Simulation summary

Calculations on BaSrCr4O8 (space group Immm) with PBE+U yield an E_form of -2.45 eV per atom.

Calculations on Sb4Se3Te3 (space group C2/m) (P = 1.5 GPa) with PBE+D3(BJ) yield a calculated bandgap energy of 0.00 eV. In the lab, Sb2Se1.5Te1.5 (alloy) at ambient pressure shows an optical gap of 0.09 eV (optical properties).

With PBE, we obtain for LaBiAl2O6 (space group P-3m1) a calculated bandgap energy of 2.25 eV.

Calculations on Ga3P2As (space group P3m1) (-0.8% biaxial strain parallel to (0001)) with PBEsol yield a unit-cell edge length a of 3.865 Å, a c of 9.578 Å, a density ρ of 4.636 g cm⁻³, a nearest-neighbor distance averaged over all atoms of 2.362 Å, a minimum first-shell distance around P of 2.349 Å and a distance from P to its farthest first-shell neighbor of 2.362 Å.

With r²SCAN, we obtain for Pt5Te4 (space group P21/c) a density of states within about 0.4 eV of the Fermi energy of 0.347 states/eV per atom.

With PBEsol, we obtain for V3Mn3Sn2 (space group Pm) a volume per atom of 14.0 A^3/atom.

Calculations on AgYSTe (space group R3m) with SevenNet-l3i5 (machine-learned potential) yield an elastic stiffness c11 of 63.27 GPa, an elastic stiffness c12 of 55.35 GPa, an elastic stiffness c13 of 33.34 GPa, an elastic stiffness c33 of 58.74 GPa and an elastic stiffness c44 of -13.93 GPa.

With PBE, we obtain for Hf2Zr3O10 (space group R-3m) (-2% uniaxial strain parallel to [0001]) an average lateral strain of 0.778 %.

With HSE06, we obtain for Ga3NSb2 (space group Imm2) a calculated bandgap energy of 0.00 eV.

Calculations on pyrophanite (MnTiO3) (space group R-3) (-1% uniaxial strain along [0001]) with rigid-ion Morse (force field) yield a strain-induced change in total energy of 0.706 meV atom⁻¹ and a σ_uniaxial (tensile > 0) of -2.017 GPa.

Calculations on V3Se4 (space group C2/m) with LDA yield a density of states within about 0.2 eV of the Fermi energy of 0.538 states/eV per atom, a spin polarisation of the electronic states near the Fermi level of 12.26 % and a highest spin moment of any atom of 1.712 μ_B.

With SevenNet-0 (machine-learned potential), we obtain for BaLaZr2O6 (space group Fm-3m) a polycrystalline shear modulus in the Voigt-Reuss-Hill approximation of 60.45 GPa, an isotropic Young's modulus in the Voigt–Reuss–Hill (VRH) scheme of 159.4 GPa, an elastic stiffness c11 of 274.5 GPa, an elastic stiffness c12 of 82.25 GPa, an elastic stiffness c44 of 43.92 GPa and a Poisson's ratio (Hill) of 0.318.

With r²SCAN, we obtain for MgTe (magnesium telluride) (space group F-43m) a calculated bandgap energy of 3.10 eV. When it is measured, the band gap is 3.67 eV (2 K).

Calculations on HfZrGe2O8 (space group I-4) (-3% biaxial strain parallel to (001)) with r²SCAN yield a direction-averaged hole mass m_h (harmonic mean) of 1.486 m₀, a strain-induced change in total energy of 31.25 meV atom⁻¹ and an average in-plane stress (tensile positive) of -16.11 GPa.

With r²SCAN, we obtain for WMoIrPt (space group Pmm2) a volume per atom of 15.0 A^3/atom.

Calculations on B2 HgMn with PET-OMat-S (machine-learned potential) yield a volume per atom of 18.5 A^3/atom. In the lab, it shows a volume of 18.38 Å³/atom (diffraction).

Calculations on MgGePb2N4 (space group Fmm2) with PET-OMat-S (machine-learned potential) yield a volume per atom of 16.0 A^3/atom.

Calculations on B1 sodium hydride (under biaxial strain of +2% in the (001) plane, other dimensions fixed) with PET-OMat-S (machine-learned potential) yield a strain-induced change in total energy of 2.077 meV atom⁻¹ and an average in-plane stress (tensile positive) of 1.080 GPa.

With PET-OMAD-S (machine-learned potential), we obtain for YSc2Al3N6 (space group C2/m) an E_form of -1.43 eV per atom.

Calculations on hexagonal magnesium diboride with PW91 yield an in-plane ρλ product of 8.501 10⁻¹⁶ Ω m² and a (ρλ)_c of 10.62 10⁻¹⁶ Ω m².

Calculations on TaNb2AsO10 (space group Pm) (-2% uniaxial strain along [010]) with r²SCAN yield an average electron effective mass of 0.76 m₀.

With r²SCAN, we obtain for SnSi3C4 (space group P-43m) (+1.6% [111] uniaxial strain, lateral dimensions fixed) (remark: without LO-TO splitting) an ω_max(Γ) of 795 cm^-1.

Calculations on HfTiWSi6 (space group P2) with PET-OMAD-S (machine-learned potential) (remark: without LO-TO splitting) yield an ω_max(Γ) of 397 cm^-1.

Calculations on SiS2-type beryllium chloride (+3% uniaxial strain parallel to [001]) with PET-OMAD-S+D3(BJ) (machine-learned potential) yield a volume per atom of 21.2 A^3/atom. Experiment gives unstrained BeCl2 (Ibam) a volume of 22.58 Å³/atom (diffraction).

Calculations on L11 PtCu (space group R-3m) (-1% biaxial strain parallel to (0001)) with LDA (remark: doubtful) yield a strain-induced change in total energy of 3.906 meV atom⁻¹.

Calculations on InSb (indium antimonide) (+2% uniaxial strain parallel to [110]) with PBE yield a density ρ of 5.329 g cm⁻³, a nearest-neighbor distance averaged over all atoms of 2.875 Å, a minimum first-shell distance around Sb of 2.875 Å, a distance from Sb to its farthest first-shell neighbor of 2.891 Å and an average lateral strain of -0.532 %. As measured, unstrained InSb (cubic, F-43m) has a density of 5.775 g/cm³ (300 K).

Calculations on NbSnS2Se2 (space group P2/m) (-0.8% biaxial strain parallel to (100)) with PBE+D3(BJ) yield a volume per atom of 22.3 A^3/atom.

Calculations on Y2CdSe4 (space group Fd-3m) with TASK yield a direction-averaged hole mass m_h (harmonic mean) of 0.477 m₀.

With PET-OMAD-S (machine-learned potential), we obtain for Be7HgSe6Te2 (space group Amm2) (remark: without LO-TO splitting) an ω_max(Γ) of 563 cm^-1.

Calculations on ZrTa2Mo (space group P2/m) (P = 10 GPa) with PBE yield a density of states within about 0.2 eV of the Fermi energy of 1.124 states/eV per atom and an average electron speed at the Fermi level of 3.736 10⁵ m/s.

With PBE, we obtain for Au4Al5Ga3 (space group P-42m) (P-42m atomic arrangement with 58% mixed pairs) a density ρ of 8.320 g cm⁻³, a nearest-neighbor distance averaged over all atoms of 2.627 Å, a unit-cell edge length a of 6.072 Å and a c of 6.128 Å.

Calculations on Na2H8AsPO10 (space group Pm) with PBEsol yield a volume per atom of 9.9 A^3/atom.